DFT results

| formula | space group | system | theory | result | experimental value |
|---|---|---|---|---|---|
| K2PdCl6 | Fm-3m | - | DFT-PBE | crystal density 2.675 g/cm^3; nearest-neighbor distance averaged over all atoms 2.603 angstrom; cell length a 9.956 angstrom; average K-site bond length (12 nearest neighbors) 3.523 angstrom | a = 9.637 Å (K2PtCl6 type) |
| BaFeCoAs2 | I-4m2 | -2% biaxial strain in the (001) plane | PET-OMat-S (machine-learned potential) | cell volume per atom 19.7 Å3/atom | - |
| SrMnV3O10 | P-1 | - | PBE+U | cell volume per atom 13.4 Å3/atom | - |
| CdPbF4 | P4/mmm | +3% strain applied along the [110] axis | PW91 | reciprocal of the direction-averaged inverse hole effective mass 2.437 m_e | - |
| wurtzite aluminum arsenide | - | (10-10)-plane biaxial strain: -3%, cell clamped out of plane | AM05 | strain energy 23.29 meV atom⁻¹; average in-plane stress (tensile positive) -5.684 GPa | - |
| face-centered tetragonal indium | - | - | optB86b-vdW | cell volume per atom 26.5 Å3/atom | volume 26.14 Å³/atom (diffraction) |
| rock-salt scandium monosulfide | Fm-3m | +3% (111) biaxial strain | PET-OMat-S (machine-learned potential) | cell volume per atom 18.2 Å3/atom | unstrained ScS (Fm-3m): volume 17.23 Å³/atom (diffraction) |
| Ru2PtCuAl | I4mm | - | DFT-PBEsol | theoretical electronic band gap 0.00 eV | - |